First-principles data

Ti₂VWSi₈ [C222] by PET-MAD-S 1.6 (machine-learned potential) (remark: without LO-TO splitting) => highest zone-center phonon 450 cm⁻¹
indium oxybromide [Pmmn] by PBE+D3(BJ) (remark: without LO-TO splitting) => highest zone-center phonon 599 cm⁻¹
Al₄SnSiO₁₀ [Amm2] by DFT-PBEsol (remark: without LO-TO splitting) => highest zone-center phonon 909 cm⁻¹
CdZn₃Se₄ [Amm2] by SevenNet-l3i5 (machine-learned potential) (remark: without LO-TO splitting) => highest zone-center phonon 201 cm⁻¹
WGeSi [Cm] by PET-OMat-S (machine-learned potential) (remark: without LO-TO splitting) => highest zone-center phonon 383 cm⁻¹
CdZnO₂ [P3m1] by DFT (LDA) (remark: without LO-TO splitting) => highest zone-center phonon 563 cm⁻¹
Ge3Si [C2/m] by rev-vdW-DF2 (remark: without LO-TO splitting) => highest zone-center phonon 439 cm⁻¹
rutile-type tungsten dioxide by DFT-r2SCAN (remark: without LO-TO splitting) => highest zone-center phonon 729 cm⁻¹
HfZr₂MoN₄ [C2/m] by PET-OMat-S (machine-learned potential) (remark: without LO-TO splitting) => highest zone-center phonon 583 cm⁻¹
rubidium hexachloroplumbate [Fm3̄m] by DFT-r2SCAN (remark: without LO-TO splitting) => highest zone-center phonon 282 cm⁻¹
SnSi₂C₃ [P3m1], -2% biaxial strain in the (0001) plane by DFT-PBE (remark: without LO-TO splitting) => highest zone-center phonon 887 cm⁻¹
LiNbO3 [Amm2] by DFT-PBEsol (remark: without LO-TO splitting) => highest zone-center phonon 710 cm⁻¹; vs experiment: LiNbO3 (R-3): highest zone-centre phonon 738 cm⁻¹ (powder, Raman scattering)
rocksalt silver chloride [Fm3̄m], +3% biaxial strain in the (110) plane by DFT-PBEsol (remark: without LO-TO splitting) => highest zone-center phonon 137 cm⁻¹; vs experiment: unstrained AgCl (Fm-3m): highest zone-centre phonon 119 cm⁻¹ (25 K, far-infrared reflection)
CoNiAl₂ [Pmn2₁] by MACE-MPA-0 (machine-learned potential) (remark: without LO-TO splitting) => highest zone-center phonon 362 cm⁻¹
Cu2Mg2CO [R3m] by SevenNet-0 (machine-learned potential) (remark: without LO-TO splitting) => highest zone-center phonon 579 cm⁻¹
titanium orthosilicate [F4̄3m] by DFT-PBEsol (remark: without LO-TO splitting) => highest zone-center phonon 1070 cm⁻¹
NaCl-type cesium iodide, +1.5% biaxial strain in the (001) plane by PET-MAD-S 1.6 (machine-learned potential) (remark: without LO-TO splitting) => highest zone-center phonon 64 cm⁻¹; vs experiment: unstrained CsI (Pm-3m): highest zone-centre phonon 63.7 cm⁻¹ (give or take 1.7)
PbCdSe₂ [R3̄m] by PET-OMAD-S (machine-learned potential) (remark: without LO-TO splitting) => highest zone-center phonon 157 cm⁻¹
Hg₅Se₂Te₃ [R3m] by Stillinger-Weber (force field) (remark: without LO-TO splitting) => highest zone-center phonon 205 cm⁻¹
BiSb [R3m] by DFT-PBE (remark: without LO-TO splitting) => highest zone-center phonon 127 cm⁻¹
platinum monogermanide [F4̄3m] by DFT-PBE (remark: without LO-TO splitting) => highest zone-center phonon 220 cm⁻¹
TiSiC₂ [P3m1] by DFT (LDA) (remark: without LO-TO splitting) => highest zone-center phonon 728 cm⁻¹
α-quartz germanium dioxide [P3₁21] by rigid-ion Morse (force field) (remark: without LO-TO splitting) => highest zone-center phonon 1041 cm⁻¹; vs experiment: highest zone-centre phonon 960 cm⁻¹ (Raman)
zincblende gallium nitride [F4̄3m] by optB88-vdW (remark: without LO-TO splitting) => highest zone-center phonon 526 cm⁻¹; vs experiment: highest zone-centre phonon 552 cm⁻¹
GaInAsSb [Pmm2] by MACE-MPA-0 (machine-learned potential) (remark: without LO-TO splitting) => highest zone-center phonon 212 cm⁻¹
AlWCO [P3m1] by PET-OMAD-S (machine-learned potential) (remark: without LO-TO splitting) => highest zone-center phonon 821 cm⁻¹
tetragonal PbTiO3 [P4mm], -1.6% uniaxial strain along [110] by PET-OMat-S+D3(BJ) (machine-learned potential) (remark: without LO-TO splitting) => highest zone-center phonon 704 cm⁻¹; vs experiment: unstrained PbTiO3 (tetragonal perovskite, P4mm): highest zone-centre phonon 626.8 cm⁻¹ (ceramic, 300 K, unpolarised Raman)
HfTaN2 [P-6m2] by DFT-PBEsol (remark: without LO-TO splitting) => highest zone-center phonon 663 cm⁻¹
HgZnTe2 [P-4m2], -2.25% uniaxial strain along [110] by DFT-PBE (remark: without LO-TO splitting) => highest zone-center phonon 162 cm⁻¹
AlGaN₂ [P3m1], -1.5% uniaxial strain along [1-100] by DFT-PBE (remark: without LO-TO splitting) => highest zone-center phonon 688 cm⁻¹
GdCo₂SnGe [I4mm] by PET-OMat-S (machine-learned potential) (remark: without LO-TO splitting) => highest zone-center phonon 283 cm⁻¹
ScAlN₂ [P3m1], at 15 GPa by DFT-PBEsol (remark: without LO-TO splitting) => highest zone-center phonon 736 cm⁻¹